Simulation summary

HgPbSn4TeSSe4 [Cmmm, #65] by PET-MAD-S 1.6 (machine-learned potential) → maximum phonon frequency at Γ (simulation cell) 144.4 cm-1
Ta-Rh compound TaRh3 [P6_3/mmc, #194], (0001) surface plane, thickness t = 11.0 Å by r2SCAN+SOC → workfunction 4.89 eV
CdSiP2 [I-42d, #122], Ge_Cd, on 1 of 10 sublattice sites by DFT (r2SCAN) → substitution energy 2.03 eV
Ca2ZrO4 [Pbam], (010) surface, 9.8 Å film by DFT (PBEsol) → surface energy 1.15 J m⁻²
potassium vanadium oxide K3VO4 [I-42m, #121], (100) surface plane, thickness t = 11.1 Å by DFT (PBEsol) → surface energy 0.29 J m⁻²
silver telluride Ag3Te2 [P-42_1m, #113], (001) surface plane, thickness t = 15.4 Å by DFT (r2SCAN) → workfunction 5.22 eV
ZnGa5O8 [I-4m2] by HSE12s → DOS near E_F (about ±0.4 eV) 0.074 states/eV per atom
Mg2CdZnO4 [P4/mmm], neutral Mg vacancy (site 2 of 2), 32-atom cell, from the pure elements by r2SCAN+rVV10 (remark: doubtful: it includes the strain energy of another functional's geometry) → energy of formation 7.59 eV
Ti-Au compound TiAu2 [I4/mmm, #139] by DFT (r2SCAN) → unit cell dimension a 3.434 Å, lattice constant c 8.584 Å [experiment: a = 3.419, c = 8.514 Å (C11b)]
yttrium scandium gallium nitride Y2Sc2GaN5 [R-3m, #166], neutral V_Y, 30-atom supercell, referenced to the pure elements by r2SCAN+rVV10 → energy of formation 9.27 eV
Be-Zr compound Be2Zr [P6/mmm, #191], (11-20) surface plane, thickness t = 9.5 Å by mTASK → DOS near E_F (about ±0.2 eV) 0.737 states/eV per atom
strontium yttrium antimonide SrYSb [I4/mmm, #139], (001) surface plane, thickness t = 8.6 Å by optPBE-vdW (remark: doubtful: it includes the strain energy of another functional's geometry) → surface energy 0.44 J m⁻²
manganese mercury telluride MnHgTe2 [R-3m, #166], (11-20) surface plane, thickness t = 7.6 Å by DFT (LDA) → DOS near E_F (about ±0.2 eV) 0.500 states/eV per atom, spin polarisation in the vicinity of the Fermi level 2.66 %, maximum spin magnetic moment on a single atom 3.924 μ_B
silver antimonide Ag8Sb [I4/mmm, #139], (100) surface plane, thickness t = 4.3 Å by DFT (r2SCAN) → workfunction 4.03 eV
Sn5Ge7 [P3], P substituting for Ge (next to 1 Ge and 3 Sn), 1 in 21 by OFR2 → DOS near E_F (about ±0.4 eV) 0.194 states/eV per atom
Nb5Se4 [I4/m] by GFN1-xTB (tight binding) → DOS near E_F (about ±0.4 eV) 1.428 states/eV per atom
2H-VSe2, nanosheet, layer number N = 1 by rVV10 → E_vac − E_CBM 5.37 eV
matlockite-type BaFI [P4/nmm], S substituting for I, 25% S by DFT (r2SCAN) → unit cell dimension a 4.565 Å, lattice constant c 8.254 Å, mean dopant-site bond length (CN = 18) 3.929 Å, volume change per atom -1.947 %
magnesium iridium silicide Mg2IrSi2 [P4/mbm, #127], neutral Ir_i, 40-atom simulation cell by DFT (LDA) → DOS near E_F (about ±0.4 eV) 0.222 states/eV per atom
PtIBrCl [C2, #5] by DFT (PBEsol) (remark: doubtful) → direction-averaged hole mass m_h (harmonic mean) 2.813 m₀
titanium tungsten chromium nitride TiW2CrN2 [P4mm, #99], (110) surface plane, thickness t = 4.2 Å by DFT (r2SCAN) → DOS near E_F (about ±0.2 eV) 0.623 states/eV per atom
magnesium palladium arsenide MgPd2As, slab model of the (001) surface, roughly 8 angstroms thick, using the ordered phase's crystallographic axes, outermost magnesium atoms replaced by indium by DFT (r2SCAN) → DOS near E_F (about ±0.2 eV) 0.442 states/eV per atom
Sc-Ag-Sn compound Sc6Ag5Sn [Immm, #71] by vdW-DF2 → DOS near E_F (about ±0.4 eV) 1.123 states/eV per atom
barium hafnium sulfide BaHfS3 [Cmmm, #65], Se_S (6-fold site), on 1 of 18 sublattice sites by r2SCAN+D3(BJ) → substitution energy 0.60 eV
AgZnPS4 [I-4, #82], (100) surface plane, thickness t = 8.5 Å by hybrid DFT (HSE06) → computed bandgap energy 3.58 eV [experiment: bulk AgZnPS4 (Pna21): optical gap = 2.76 eV (at an unstated temperature)]
Au-Cu-Ni-Sn compound AuCuNi3Sn2 [Cm, #8], (010) surface plane, thickness t = 3.9 Å by hybrid DFT (HSE06) → workfunction 4.52 eV
Ta-Mo compound TaMo15 [Pm-3m, #221] by hybrid DFT (HSE06) → DOS near E_F (about ±0.4 eV) 0.428 states/eV per atom
KBH4 [P42/nmc], (100) surface, 7.0 Å film by hybrid DFT (HSE06) → computed bandgap energy 6.23 eV
Zr-Ga compound Zr5Ga3 [P6_3/mcm, #193], Ti_Zr (8-fold site), on 1 of 20 sublattice sites by hybrid DFT (HSE06) → DOS near E_F (about ±0.4 eV) 0.646 states/eV per atom
TiHf2C2N [P3m1], neutral Ti vacancy, 24-atom cell, from the pure elements by r2SCAN+SOC → energy of formation 6.62 eV
Nb2MoCo [Fm-3m], (110) surface, 6.6 Å film by DFT (PBEsol) → magnetization M 0.10 μB per atom
manganese nickel fluoride MnNiF6 [R-3, #148], Sn_Mn, on 1 of 4 sublattice sites by r2SCAN+rVV10 → cell spin magnetic moment 17 μ_B, maximum spin magnetic moment on a single atom 2.653 μ_B